NbWSe3Te [P3m1], In substituting for Nb, 1 in 4 by PET-MAD-S 1.6 (machine-learned potential) (remark: doubtful: it includes the strain energy of another functional's geometry) -> substitution energy 3.04 eV
FePtSi2 [P2_1], (001) face, 4.7 Å thick film by HSE (remark: doubtful: the step to a band edge, which was taken from another method's bands, may not hold here) -> calculated smallest direct gap 0.618 eV
w-boron nitride, Si_B, site fraction 1/18 by GGA-PBEsol -> lattice constant a 2.564 Å, lattice constant c 4.259 Å, mean distance from the doped site to its 4 nearest neighbours 1.709 Å, change in volume per atom 3.048 %
TiNbRh5Cu2Al5 [P4mm] by GGA-PBE -> calculated band gap 0.00 eV
Pt2Mo-type VNi2 [Immm], (001) surface, 3.7 Å film by LDA -> density of states within about 0.2 eV of the Fermi level 2.026 states/eV per atom
Pt4GeSi3 [Pm], Al_Si (site 2 of 3), site fraction 1/12 by GGA-PBEsol -> substitution energy -0.81 eV
D022 TiAl3 [I4/mmm], (100) surface, 7.6 Å film by PET-OMat-S (machine-learned potential) -> surface energy 1.71 J/m²
Pb4SnSe5 [I4/mmm], (110) face, 6.1 Å thick film by GGA-PBEsol -> mean distance to the nearest neighbour 2.766 Å, distance between the film's outermost nuclei 2.826 Å, shortest distance between two atoms 2.679 Å
wurtzite aluminium phosphide [P6_3mc], (10-10) face, 13.4 Å thick film by GGA-PBEsol -> ionization potential 5.70 eV
Ba2Ag2PBi [P-6m2], Cs substituting for Ba, 25% Cs by LDA -> density of states within about 0.4 eV of the Fermi level 0.212 states/eV per atom
ZnBi [Pbca], (001) face, 8.2 Å thick film by LDA (remark: doubtful: the k-points may have missed a band edge, or a crossing of bands) -> ionization potential 4.35 eV
Fe4B3 [C2/c], (001) face, 7.5 Å thick film by PET-OMat-S (machine-learned potential) -> surface energy 3.36 J/m²
Ag3InBi2O6 [C2/m] by GGA-PBEsol -> mean distance from In to its 6 nearest neighbours 2.189 Å, mean distance from Bi to its 6 nearest neighbours 2.377 Å
α-CsCl [Pm-3m] by r²SCAN -> bulk modulus 18 GPa [expt.: bulk modulus 18.2 GPa (295 K, average of room-temperature measurements in Landolt-Börnstein)]
In2O3 (indium sesquioxide) [C2/m], (100) face, 5.8 Å thick film by r²SCAN+D3(BJ) -> electron affinity 5.25 eV [expt.: In2O3 (Ia-3): electron affinity 4.5 eV]
YScInN3 [I4mm] by PET-OMAD-S (machine-learned potential) -> shear modulus (Hill average) 104.7 GPa, Young's modulus (Hill average) 260.5 GPa, elastic constant C11 318.9 GPa, elastic constant C12 73.50 GPa, elastic constant C13 118.5 GPa, elastic constant C33 264.7 GPa
Ni2In3 [P-3m1] by GGA-PBE -> lattice constant a 4.432 Å, lattice constant c 5.369 Å [expt.: a = 4.39, c = 5.3 Å (δ', D5_13)]
SnGe [P-3m1], V_Ge^{0} (next to 1 Ge and 3 Sn), 32 atoms per supercell by r²SCAN -> mean outward shift of the defect site's first shell of neighbours -0.228 Å, largest shift of a host atom 0.575 Å
Na4Mg4SbP3 [Cm] by r²SCAN -> energy of formation -0.55 eV per atom
Ti2CrMo3N6 [P-31m] by MACE-MPA-0 (machine-learned potential) -> energy of formation -0.81 eV per atom
Ca2GaSb [Amm2], (010) surface, 6.9 Å film by PBE+D4 -> density of states within about 0.2 eV of the Fermi level 0.422 states/eV per atom
BiSbTe3 [C2/m], two-dimensional (2D) nanosheet, 2-layer by PBE+D3(BJ) -> electron affinity 4.36 eV
wurtzite gallium(III) nitride, (10-10) face, 5.6 Å thick film by optB88-vdW (remark: doubtful: it includes the strain energy of another functional's geometry) -> surface energy 1.72 J/m²
BaPd2As2 [P4/mmm], H_i^{0}, 30 atoms per supercell by r²SCAN -> largest shift of a host atom 0.134 Å